First-principles data

RhCu5 (R32) by r²SCAN -> resistivity from phonons at 300 K (in the basal plane) 5.875 μΩ cm, resistivity from phonons at 300 K (along c) 8.106 μΩ cm, electron-phonon coupling constant λ 0.136, electrons' mean free path at 300 K 17.49 nm
Pd-Sn compound Pd3Sn (I4/mmm, tetragonal), with the lattice vectors of Ni3Sn by GGA-PBEsol -> resistivity from phonons at 300 K (in the basal plane) 3.124 μΩ cm, resistivity from phonons at 300 K (along c) 1.696 μΩ cm, electron-phonon coupling constant λ 0.111, electrons' mean free path at 300 K 39.50 nm
ScZrO (P4/nmm) by r²SCAN -> resistivity from phonons at 300 K (in the basal plane) 83.06 μΩ cm, resistivity from phonons at 300 K (along c) 65.86 μΩ cm, electron-phonon coupling constant λ 0.974, electrons' mean free path at 300 K 1.934 nm
Hf2ZrN2 (R3m) by r²SCAN -> resistivity from phonons at 300 K (in the basal plane) 108.7 μΩ cm, resistivity from phonons at 300 K (along c) 78.85 μΩ cm, electron-phonon coupling constant λ 0.873, electrons' mean free path at 300 K 2.168 nm
As1 Ca2 P1 Sn2 (P4mm, tetragonal) by r²SCAN -> resistivity from phonons at 300 K (in the basal plane) 22.46 μΩ cm, resistivity from phonons at 300 K (along c) 149.9 μΩ cm, electron-phonon coupling constant λ 0.483, electrons' mean free path at 300 K 8.325 nm
V-Zn-Cu compound V2ZnCu (P4mm, tetragonal) by GGA-PBEsol (remark: doubtful: the k-mesh, or the interpolation on it, may be too coarse) -> resistivity from phonons at 300 K (in the basal plane) 28.55 μΩ cm, resistivity from phonons at 300 K (along c) 104.4 μΩ cm, electron-phonon coupling constant λ 0.883, electrons' mean free path at 300 K 2.154 nm
Ba (Im-3m), +3% biaxial strain in the (001) plane by GGA-PBEsol -> resistivity from phonons at 300 K (in the basal plane) 33.00 μΩ cm, resistivity from phonons at 300 K (along c) 33.46 μΩ cm, electron-phonon coupling constant λ 0.271, electrons' mean free path at 300 K 9.183 nm [experiment: unstrained Ba (Im-3m): resistivity = 33.2 μΩ cm (polycrystal, 293 K, handbook value), resistivity = 36 μΩ cm (293 K, electrical conductivity)]
Mo2W7 (P-3m1) by r²SCAN -> resistivity from phonons at 300 K (in the basal plane) 6.201 μΩ cm, resistivity from phonons at 300 K (along c) 5.774 μΩ cm, electron-phonon coupling constant λ 0.287, electrons' mean free path at 300 K 16.10 nm
Mo2CuAl5 (P4/mmm) by r²SCAN (remark: doubtful) -> resistivity from phonons at 300 K (in the basal plane) 31.86 μΩ cm, resistivity from phonons at 300 K (along c) 16.53 μΩ cm, electron-phonon coupling constant λ 0.103, electrons' mean free path at 300 K 30.71 nm
NiZn3 (I4/mmm) by r²SCAN -> resistivity from phonons at 300 K (in the basal plane) 7.782 μΩ cm, resistivity from phonons at 300 K (along c) 12.59 μΩ cm, electron-phonon coupling constant λ 0.299, electrons' mean free path at 300 K 12.84 nm
Pt-Ag compound PtAg2 (I4/mmm, tetragonal) by r²SCAN -> resistivity from phonons at 300 K (in the basal plane) 3.013 μΩ cm, resistivity from phonons at 300 K (along c) 3.881 μΩ cm, electron-phonon coupling constant λ 0.173, electrons' mean free path at 300 K 30.90 nm
HfTiGa2 (P4/mmm) by r²SCAN -> resistivity from phonons at 300 K (in the basal plane) 13.53 μΩ cm, resistivity from phonons at 300 K (along c) 29.59 μΩ cm, electron-phonon coupling constant λ 0.443, electrons' mean free path at 300 K 6.532 nm
C2 Si1 V3 (P63/mmc, hexagonal), with the lattice vectors of Ti3C2Si by r²SCAN (remark: doubtful) -> resistivity from phonons at 300 K (in the basal plane) 61.11 μΩ cm, resistivity from phonons at 300 K (along c) 173.7 μΩ cm, electron-phonon coupling constant λ 1.208, electrons' mean free path at 300 K 1.372 nm
ZrNi2Si2 (zirconium nickel silicide) (I4/mmm, tetragonal), +1.5% uniaxial strain parallel to [001] by GGA-PBEsol -> resistivity from phonons at 300 K (in the basal plane) 15.63 μΩ cm, resistivity from phonons at 300 K (along c) 8.664 μΩ cm, electron-phonon coupling constant λ 0.270, electrons' mean free path at 300 K 8.679 nm
La-Cu-Pd-In compound LaCuPdIn (R3m, rhombohedral), with the lattice vectors of LaPtPdIn by r²SCAN -> resistivity from phonons at 300 K (in the basal plane) 34.51 μΩ cm, resistivity from phonons at 300 K (along c) 134.7 μΩ cm, electron-phonon coupling constant λ 0.955, electrons' mean free path at 300 K 3.158 nm
Hf2GaN (hafnium gallium nitride) (P63/mmc, hexagonal) by r²SCAN -> resistivity from phonons at 300 K (in the basal plane) 21.04 μΩ cm, resistivity from phonons at 300 K (along c) 26.14 μΩ cm, electron-phonon coupling constant λ 0.399, electrons' mean free path at 300 K 7.623 nm
Hf-Ga-Al compound HfGaAl2 (P4/mmm, tetragonal) by r²SCAN -> resistivity from phonons at 300 K (in the basal plane) 10.81 μΩ cm, resistivity from phonons at 300 K (along c) 10.58 μΩ cm, electron-phonon coupling constant λ 0.510, electrons' mean free path at 300 K 8.533 nm
Pd5CdP (palladium cadmium phosphide) (P4/mmm, tetragonal), with the lattice vectors of Pd5GaP by GGA-PBEsol -> resistivity from phonons at 300 K (in the basal plane) 10.21 μΩ cm, resistivity from phonons at 300 K (along c) 8.350 μΩ cm, electron-phonon coupling constant λ 0.190, electrons' mean free path at 300 K 16.40 nm
BaAgSi (barium silver silicide) (P63/mmc, hexagonal), with the lattice vectors of BaCuSi by GGA-PBEsol -> resistivity from phonons at 300 K (in the basal plane) 27.42 μΩ cm, resistivity from phonons at 300 K (along c) 158.5 μΩ cm, electron-phonon coupling constant λ 0.670, electrons' mean free path at 300 K 3.930 nm
MgYNi2P2 (magnesium yttrium nickel phosphide) (P-3m1, trigonal) by r²SCAN -> resistivity from phonons at 300 K (in the basal plane) 11.88 μΩ cm, resistivity from phonons at 300 K (along c) 113.9 μΩ cm, electron-phonon coupling constant λ 0.262, electrons' mean free path at 300 K 10.49 nm
As1 C2 Zr3 (P63/mmc, hexagonal), with the lattice vectors of Ti3C2As by r²SCAN -> resistivity from phonons at 300 K (in the basal plane) 21.33 μΩ cm, resistivity from phonons at 300 K (along c) 23.66 μΩ cm, electron-phonon coupling constant λ 0.526, electrons' mean free path at 300 K 6.422 nm
Sc-Zr-Au compound Sc2Zr2Au (I4/mmm, tetragonal) by r²SCAN -> resistivity from phonons at 300 K (in the basal plane) 79.98 μΩ cm, resistivity from phonons at 300 K (along c) 112.6 μΩ cm, electron-phonon coupling constant λ 1.362, electrons' mean free path at 300 K 1.843 nm
TiWInC (titanium tungsten indium carbide) (P63mc, hexagonal) by r²SCAN -> resistivity from phonons at 300 K (in the basal plane) 22.34 μΩ cm, resistivity from phonons at 300 K (along c) 39.89 μΩ cm, electron-phonon coupling constant λ 0.343, electrons' mean free path at 300 K 6.490 nm
Sr-Pt-Al compound SrPt3Al2 (P6/mmm, hexagonal) by GGA-PBEsol -> resistivity from phonons at 300 K (in the basal plane) 27.25 μΩ cm, resistivity from phonons at 300 K (along c) 4.598 μΩ cm, electron-phonon coupling constant λ 0.268, electrons' mean free path at 300 K 15.36 nm
BaPtAl2 (R-3m) by r²SCAN -> resistivity from phonons at 300 K (in the basal plane) 30.52 μΩ cm, resistivity from phonons at 300 K (along c) 198.1 μΩ cm, electron-phonon coupling constant λ 0.913, electrons' mean free path at 300 K 3.804 nm
Ni-Rh-Al compound NiRhAl2 (P3m1, trigonal) by r²SCAN (remark: doubtful) -> resistivity from phonons at 300 K (in the basal plane) 12.03 μΩ cm, electron-phonon coupling constant λ 0.340
Ti-Ir-Ag-In compound Ti3IrAgIn3 (P-6, hexagonal) by r²SCAN (remark: doubtful) -> resistivity from phonons at 300 K (in the basal plane) 121.0 μΩ cm, resistivity from phonons at 300 K (along c) 161.0 μΩ cm, electron-phonon coupling constant λ 0.430, electrons' mean free path at 300 K 3.897 nm
BaAuSi3 (barium gold silicide) (I4mm, tetragonal) by r²SCAN -> resistivity from phonons at 300 K (in the basal plane) 13.79 μΩ cm, resistivity from phonons at 300 K (along c) 73.33 μΩ cm, electron-phonon coupling constant λ 0.410, electrons' mean free path at 300 K 10.44 nm
C3 N1 Ti4 (P4/mmm, tetragonal) by r²SCAN -> resistivity from phonons at 300 K (in the basal plane) 16.07 μΩ cm, resistivity from phonons at 300 K (along c) 15.13 μΩ cm, electron-phonon coupling constant λ 0.388, electrons' mean free path at 300 K 9.573 nm
LiCo6P4 (lithium cobalt phosphide) (P-6m2, hexagonal) by r²SCAN -> resistivity from phonons at 300 K (in the basal plane) 58.62 μΩ cm, resistivity from phonons at 300 K (along c) 63.94 μΩ cm, electron-phonon coupling constant λ 0.357, electrons' mean free path at 300 K 3.496 nm
BaRh2B2 (barium rhodium boride) (I4/mmm, tetragonal) by r²SCAN -> resistivity from phonons at 300 K (in the basal plane) 20.43 μΩ cm, resistivity from phonons at 300 K (along c) 48.21 μΩ cm, electron-phonon coupling constant λ 0.257, electrons' mean free path at 300 K 12.59 nm
Sc2P (scandium phosphide) (P4/nmm, tetragonal), with the lattice vectors of Sc2As by r²SCAN -> resistivity from phonons at 300 K (in the basal plane) 38.34 μΩ cm, resistivity from phonons at 300 K (along c) 281.4 μΩ cm, electron-phonon coupling constant λ 0.386, electrons' mean free path at 300 K 3.239 nm